Q: What does HSE06 give for triclinic Cu2ZnSiSe3S [P1]?
A: The computed minimum direct band gap is 2.19 eV and the computed band gap with SOC is 2.16 eV.

Q: What does HSE06 give for Ni2In-type CaF2 [P63/mmc]?
A: The computed minimum direct band gap is 8.41 eV.
In the lab, CaF2 (Fm-3m) shows a smallest direct gap of 12.1 eV (far-UV reflectance).

Task: estimate the HSE06 result for orthorhombic LiCaAs [Pnma].
Answer: computed minimum direct band gap 1.80 eV and computed band gap with SOC 1.74 eV

Q: What does HSE06 give for orthorhombic SbAsSe3 [Pnma]?
A: The computed minimum direct band gap is 0.98 eV and the computed band gap with SOC is 0.89 eV.

Q: What does HSE06 give for rhombohedral Sn3W(PO4)6 [R3]?
A: The computed minimum direct band gap is 4.22 eV and the computed band gap with SOC is 4.08 eV.

Q: What does PBE0 give for Ba2As2O7 [P-1]?
A: The computed minimum direct band gap is 6.38 eV, the computed band gap with SOC is 6.36 eV, the density is 4.76 g/cc and the decomposition energy ΔEd (compound minus competing phases) is -19 meV atom⁻¹.

Q: What does r2SCANh give for tetragonal Be2SnGeSb4 [I-4]?
A: The computed minimum direct band gap is 0.90 eV, the density is 5.44 g/cc and the decomposition energy ΔEd (compound minus competing phases) is 13 meV atom⁻¹.

Q: What does r2SCAN give for KBePO4 [Pna21]?
A: The computed minimum direct band gap is 6.07 eV.

Task: estimate the HSE06+D3 result for orthorhombic silver tetrathioarsenate (Ag3AsS4) [Pmn21].
Answer: computed minimum direct band gap 1.73 eV, density 5.03 g/cc and decomposition energy ΔEd (compound minus competing phases) -8 meV atom⁻¹

Task: estimate the HSE06 result for monoclinic thorium titanate (ThTi2O6) [C2/c].
Answer: computed minimum direct band gap 5.12 eV, computed band gap with SOC 4.93 eV, density 6.48 g/cc and decomposition energy ΔEd (compound minus competing phases) 10 meV atom⁻¹
Experiment gives it a density of 6.462 g/cm³ (α, synthetic, flux method, X-ray diffraction).

Task: estimate the HSE06 result for tetragonal Zn5SeS4 [I-4m2].
Answer: computed minimum direct band gap 2.96 eV, computed band gap with SOC 2.88 eV, density 4.31 g/cc and decomposition energy ΔEd (compound minus competing phases) 6 meV atom⁻¹

Task: estimate the HSE06 result for LaY3O6 [Ia-3].
Answer: computed minimum direct band gap 5.56 eV, computed band gap with SOC 5.46 eV, density 5.32 g/cc and decomposition energy ΔEd (compound minus competing phases) 26 meV atom⁻¹

Q: What does HSE06 give for orthorhombic lanthanum scandium oxide [Pnma]?
A: The computed minimum direct band gap is 5.87 eV, the density is 5.81 g/cc and the decomposition energy ΔEd (compound minus competing phases) is -43 meV atom⁻¹.
As measured, LaScO3 (Pnma) has a band gap of 6.0 eV (onset of optical conductivity) and a density of 5.786 g/cm³ (perovskite, from unit-cell volume).

Q: What does HSE06 give for tetragonal strontium gallium tantalate (Sr2GaTaO6) [I4/m]?
A: The computed minimum direct band gap is 5.69 eV.

Q: What does HSE06 give for trigonal barium tetragermanate (BaGe4O9) [P321]?
A: The computed minimum direct band gap is 5.22 eV, the computed band gap with SOC is 5.22 eV, the density is 5.08 g/cc and the decomposition energy ΔEd (compound minus competing phases) is -44 meV atom⁻¹.
In the lab, BaGe4O9 (hexagonal) shows a density of 5.09 g/cm³.

Q: What does HSE06 give for Gd2W3O12 [Pbcn]?
A: The computed minimum direct band gap is 6.24 eV.